Computed values

- GaB2 (space group P6/mmm): r²SCAN cell parameter a 3.054 angstrom, unit-cell parameter c 3.474 angstrom, crystallographic density Dx 5.405 g/cm^3, average nearest-neighbor distance 2.001 angstrom, mean interatomic distance between gallium and its 12 nearest neighbouring atoms 2.475 angstrom
- MgHf3O4 (space group Pm-3m): HSE06 mean atomic volume 11.5 A^3/atom
- IrWO4 (space group I4_1md): r²SCAN crystallographic density Dx 11.01 g/cm^3, average nearest-neighbor distance 1.959 angstrom, cell parameter a 6.472 angstrom, unit-cell parameter c 6.340 angstrom, mean interatomic distance between iridium and its 6 nearest neighbouring atoms 2.032 angstrom, mean interatomic distance between tungsten and its 6 nearest neighbouring atoms 1.984 angstrom
- InGa2P3 (space group Cmc2_1), +2.4% (100) biaxial strain: GFN1-xTB (tight binding) mean atomic volume 24.2 A^3/atom
- CsCl2 (space group I4/mmm): PBEsol+D4 total (electronic + ionic) dielectric constant 9.1
- RbPtO6I (space group P312), -0.8% (11-20) biaxial strain: N12-SX computed direct gap Eg,dir 3.982 eV
- MgHg5ZnTe7 (space group R3m): MACE-MPA-0 (machine-learned potential) Voigt–Reuss–Hill shear modulus 14.32 GPa, aggregate Young's modulus Y (VRH) 37.91 GPa, elastic stiffness c11 59.09 GPa, elastic stiffness c12 26.64 GPa, elastic stiffness c13 21.34 GPa, elastic stiffness c33 65.56 GPa
- GeP (space group P-6m2): HSE06+D3(BJ) (remark: doubtful: it includes the strain energy of another functional's geometry) relative energy vs. the P-3m1 polymorph 298.6 meV atom⁻¹
- CsRb2TlCl4 (space group P2/m): AK13 (remark: doubtful) mh* (harmonic average over directions) 3.534 m0
- ZrMn2O6 (space group P-31m), at 5 GPa: LDA (remark: not the ground state) maximum atom-resolved spin moment 2.333 Bohr magnetons
- TiSnS4 (space group P3m1), -1% (0001) biaxial strain: PET-OMat-S+D3(BJ) (machine-learned potential) mean atomic volume 20.5 A^3/atom
- GeI2 (space group R-3m): DSH computed band gap Eg 2.81 eV; vs experiment: GeI2 (P-3m1): band gap = 2.59 eV (optical measurement)
- Ti3Cu (space group Pm-3n), at the lattice parameters of Ti3Pd: PBEsol electron-phonon coupling strength λ 0.616, electron mean free path at room temperature 2.276 nm
- Mg3Al3Sb3SO2 (space group Cm), at the lattice parameters of Cd3Al3Sb3SO2: PBEsol minimum optical phonon frequency ω_min at the Γ point (imaginary modes negative) -34.82 cm⁻¹
- cristobalite-type PNO (space group I2_12_12_1): PBEsol heat of formation -1.27 eV/atom; vs experiment: PNO (alloy, I-42d): formation enthalpy = -371.7 kJ/mol (298 K, high-temperature solution calorimetry in sodium molybdate melt)
- chalcopyrite ZnGeAs2, +3.6% biaxial (001) strain at constant perpendicular cell length: r²SCAN (remark: without LO-TO splitting) maximum zone-center phonon frequency (no LO-TO splitting) 249 cm⁻¹; vs experiment: unstrained ZnGeAs2 (I-42d): highest zone-centre phonon = 276 cm⁻¹ (room-temperature micro-Raman)
- vacancy-ordered double perovskite Cs2TeCl6 (space group Fm-3m): OFR2 mean atomic volume 30.6 A^3/atom; vs experiment: volume = 31.65 Å³/atom (diffraction)
- Ti3S2Se4 (space group P-3m1): LDA (VWN) computed band gap Eg 0.00 eV
- RuPdZn2 (space group Fm-3m): r²SCAN mean atomic volume 13.6 A^3/atom
- Ag2AuIn (space group P4/mmm), on the lattice of Pd2AuIn: HISS minimum optical phonon frequency ω_min at the Γ point (imaginary modes negative) 86.50 cm⁻¹
- KAgPbF6 (space group P312): HSE06 (remark: without LO-TO splitting) maximum zone-center phonon frequency (no LO-TO splitting) 514 cm⁻¹
- LaGaSeS (space group Pm): HSE06 average distance from the Ga site to its 3 nearest neighbors 2.522 angstrom
- CdO (space group P6_3/m): PBEsol minimum optical phonon frequency ω_min at the Γ point (imaginary modes negative) 40.73 cm⁻¹
- Y6Zn3Al2Ga (space group Immm): LDA (remark: doubtful: it includes the strain energy of another functional's geometry) mixing energy relative to Y2ZnAl and Y2ZnGa in the Fm-3m structure -1.569 meV atom⁻¹